* monoclinic SrHgSb (C2/m): r2SCAN+rVV10 bulk modulus 45 GPa
* cubic La8Cu7MnO24 (Pm-3m): r2SCAN+U volume 11.4 Å³/atom
* monoclinic Ag2HgGeTeSe3 (Cm), Cu interstitial (Cu_i): the study of a defect (r2SCAN+rVV10, against HSE06's band edges) defect's formation energy in mid-gap, under the growth that favours it 0.55 eV, interstitial's formation energy in mid-gap, from its element 0.32 eV
* perovskite YGaO3 (Pnma), pH: 7: a Pourbaix diagram (r2SCAN, with tabulated energies of ions and oxides) driving force to decompose in water at pH 7 and 1.23 V 0.08 eV per atom, share of its atoms other than O and H that dissolve or leave as gas at pH 7 and 1.23 V 50 %, volume of the solids with oxygen that it turns into at pH 7 and 1.23 V, over its own 0.5